Compound, Symmetry, System, Functional, Remark, Result, experimental value
intermetallic ScZr3Al12, P4mm, -, DFT (r2SCAN), -, electronic DOS in a window of about ±0.4 eV centered on the Fermi energy 0.262 states/eV per atom, -
CuCo2O2S2, Imma, -, vdW-DF-cx, doubtful, electronic DOS in a window of about ±0.4 eV centered on the Fermi energy 0.568 states/eV per atom, -
scandium iron germanide (ScFeGe), P-62m, ferromagnetic, DFT-LDA, -, electronic DOS in a window of about ±0.4 eV centered on the Fermi energy 1.028 states/eV per atom; near-E_F spin polarization -47.03 %; maximum atom-resolved spin moment 1.630 Bohr magnetons, "ScFeGe (P-62m): ordered moment = 0.53 μB (for Fe, at 4 K, by neutron diffraction, on a single crystal)"
tantalum niobium carbide (Ta6NbC7), R-3m, -, DFT (PBEsol), -, electronic DOS in a window of about ±0.4 eV centered on the Fermi energy 0.313 states/eV per atom, -
As2AlB3N6, P3m1, at 1 GPa, r²SCAN+D3(BJ), -, electronic DOS in a window of about ±0.4 eV centered on the Fermi energy 0.174 states/eV per atom, -
hafnium titanium niobium nitride (HfTi3Nb2N6), P3m1, -, WC, -, electronic DOS in a window of about ±0.4 eV centered on the Fermi energy 0.414 states/eV per atom, -
4Hc-TaSe2, P63mc, -, DFT-LDA, doubtful, electronic DOS in a window of about ±0.4 eV centered on the Fermi energy 0.671 states/eV per atom, -
ruthenium oxide (Ru3O8), Cmmm, -, DFT (r2SCAN), -, electronic DOS in a window of about ±0.4 eV centered on the Fermi energy 0.526 states/eV per atom, -
molybdenum vanadium rhenium sulfide (Mo2VReS8), Pmm2, -, PBE+D3(BJ), -, electronic DOS in a window of about ±0.4 eV centered on the Fermi energy 0.411 states/eV per atom, -
indium copper oxide (InCuO), P4222, -, WC, -, electronic DOS in a window of about ±0.4 eV centered on the Fermi energy 0.304 states/eV per atom, -
intermetallic CsGa7, R-3m, "uniaxial [0001] strain of +2%, laterally clamped", DFT-LDA, -, electronic DOS in a window of about ±0.4 eV centered on the Fermi energy 0.205 states/eV per atom; E(ε) − E(0) 2.486 meV/atom; applied uniaxial stress (σ > 0 for tension) 1.759 GPa, -
Ag6Cu6Sn3Sb, Pmm2, -4.5% biaxial strain in the (001) plane, DFT (PBEsol), doubtful, electronic DOS in a window of about ±0.4 eV centered on the Fermi energy 0.255 states/eV per atom; E(ε) − E(0) 21.33 meV/atom, -
magnesium cobalt germanide (MgCo6Ge6), P6/mmm, "biaxial ε_∥ = +0.5%, (10-10) plane", DFT-LDA, -, electronic DOS in a window of about ±0.4 eV centered on the Fermi energy 0.647 states/eV per atom, -
Al3B3N5Sb, P3m1, -, DFT-LDA, "doubtful: the cells may differ in a second way, such as a distortion that only some of them made, so their differences needn't come from the stated change", electronic DOS in a window of about ±0.4 eV centered on the Fermi energy 0.141 states/eV per atom, -
manganese boride (MnB4), Immm, ferromagnetic, DFT (r2SCAN), -, electronic DOS in a window of about ±0.4 eV centered on the Fermi energy 0.104 states/eV per atom; near-E_F spin polarization -17.31 %; maximum atom-resolved spin moment 0.689 Bohr magnetons, -
Sn4S3Se2Te3, Pm, -2.4% uniaxial deformation along [010], vdW-DF2, -, electronic DOS in a window of about ±0.4 eV centered on the Fermi energy 0.325 states/eV per atom, -
silver lead oxide (Ag5Pb2O6), P-31m, applied [0001]–[11-20] shear of +2.25%, DFT (PBE), -, electronic DOS in a window of about ±0.4 eV centered on the Fermi energy 0.103 states/eV per atom, -
alpha-Ta5Si3, I4/mcm, -3% biaxial strain in the (110) plane, DFT (PBE), -, electronic DOS in a window of about ±0.4 eV centered on the Fermi energy 0.363 states/eV per atom; E(ε) − E(0) 41.01 meV/atom; average in-plane stress (tensile positive) -14.27 GPa, -
hafnium tungsten oxide (HfWO4), Pc, at 7.5 GPa, optB88-vdW, -, electronic DOS in a window of about ±0.4 eV centered on the Fermi energy 0.317 states/eV per atom, -
TaVN2, P-6, -, DFT (PBE), doubtful, electronic DOS in a window of about ±0.4 eV centered on the Fermi energy 0.255 states/eV per atom, -
InB3P4, Amm2, -, DFT (r2SCAN), -, electronic DOS in a window of about ±0.4 eV centered on the Fermi energy 0.092 states/eV per atom, -
hafnium tantalum carbide (HfTa2C3), P21/m, -, LAK, -, electronic DOS in a window of about ±0.4 eV centered on the Fermi energy 0.251 states/eV per atom, -
Ti4GeSi7, C2, +1.5% uniaxial strain along [001], rev-vdW-DF2, -, electronic DOS in a window of about ±0.4 eV centered on the Fermi energy 0.362 states/eV per atom, -
Pb2Ge2SSe7, Cm, cell parameters taken from Sn2Ge2SSe7, vdW-DF-cx, -, electronic DOS in a window of about ±0.4 eV centered on the Fermi energy 0.484 states/eV per atom, -